Simulation summary

1. CdO4Zn3 (R3m, no. 160): PBEsol ΔEf -1.3 eV per atom
2. Ga2P4SiZn (I-42m, no. 121): PBEsol (remark: without LO-TO splitting) top zone-centre optical mode 468 cm⁻¹
3. Al2InN4Y (I-4, no. 82), +3% (001) biaxial strain: r2SCAN lattice parameter a 4.992 angstrom, unit-cell edge length c 8.509 angstrom, ρ 4.914 g/cm3, ⟨dNN⟩ 1.986 angstrom, distance from yttrium to the closest atom in its first coordination shell 2.267 angstrom, first-shell Y bond distance (max.) 2.267 angstrom
4. Ca2GeSiZn2 (C2/m, no. 12): HSE06 computed band-gap energy 0.0 eV
5. Cd3HgMg2Se6 (P3m1, no. 156): r2SCAN effective mass of electrons 0.11 mₑ
6. CsMg4PAs2 (P4/mmm), +2% biaxial strain in the (100) plane, other dimensions held: r2SCAN strain energy per atom 4.820 meV atom⁻¹, avg. in-plane stress (+ = tension) 1.400 GPa
7. L12 FeNi3 (Pm-3m, no. 221): OFR2 DOS within ~0.2 eV of EF 0.706 states/eV per atom, average electron speed at the Fermi level 3.209 10⁵ m/s, spin polarization near EF -58.54 %, largest on-site spin moment 2.958 μ_B [expt.: ordered moment 2.99 μB (Cu3Au type, for Fe, ordered state)]
8. Ca2CdRh3 (R-3m, no. 166), using the Ca2Rh3Zn cell parameters: rVV10 DOS within ~0.2 eV of EF 0.757 states/eV per atom
9. CaF2 (Fm-3m): PBEsol Hill shear modulus 42.11 GPa, VRH-averaged elastic modulus E 108.9 GPa, elastic stiffness coefficient c11 166.4 GPa, elastic stiffness coefficient c12 48.14 GPa, elastic stiffness coefficient c44 33.47 GPa, VRH Poisson's ratio 0.293 [expt.: shear modulus 42.6 GPa (298 K, Hill average of single-crystal elastic constants, ultrasonic), Young's modulus 111 GPa (polycrystal, conventional grain size), C11 164 GPa, C12 47 GPa (single crystal, 298 K), C44 33.9 GPa (fluorite, single crystal, 298 K), Poisson's ratio 0.29 (fluorite, isotropic polycrystal average)]
10. Hf2S4Se4SnTi (C2/m, no. 12): r2SCAN+D3(BJ) mean bond length at the Ti site for 6-fold coordination 2.475 angstrom, mean bond length at the Sn site for 6-fold coordination 2.573 angstrom
11. InIrZnZr (F-43m, no. 216), under uniaxial strain of +2% in the [110] direction, other dimensions fixed: PBEsol lowest zone-centre optic mode frequency (negative when imaginary) 88.15 cm⁻¹
12. As2B4PSb (Pmm2, no. 25): PBEsol K0 136 GPa